Computed values

Formula  Space group  Case  Method  Result  observed
vanadium diselenide  #205  -  r2SCAN+D4  largest local moment 2.41 μ_B; magnetic polarization J 0.58 T; magnetic energy difference ΔE = E$_{other}$ − E$_{FM}$ (lowest-energy other order) 16 meV per magnetic atom  -
Ta$_{5}$Ge  #52  -  r2SCAN meta-GGA  E$_{form}$ -0.2 eV/atom  -
β-tellurium dioxide  #61  no spin  r2SCAN+rVV10  theoretical energy gap 2.6 eV  TeO2 (Pbca): optical gap = 3.7 eV (optical absorption)
Pd$_{4}$Te$_{3}$  #220  -  r2SCAN meta-GGA  E$_{form}$ -0.2 eV/atom  -
ScMgCBr  #186  -  r2SCAN meta-GGA  modulus of rigidity 36 GPa; elastic modulus (E) 93 GPa  -
LiGaAl2As2Se2  P-4m2  carriers: holes  PBEsol, with the gap widened to HSE06's  optical dielectric constant ε$_{∞}$ with the gap opened to match HSE06 6.4; static permittivity ε$_{s}$ (HSE06-corrected band gap) 8.9  -
Mg2Ta2O5  P-1  -  r2SCAN meta-GGA  E$_{form}$ -2.7 eV/atom  -
RaSiF6  F-43m  (110) surface  r2SCAN meta-GGA  VBM depth below vacuum 9.1 eV  -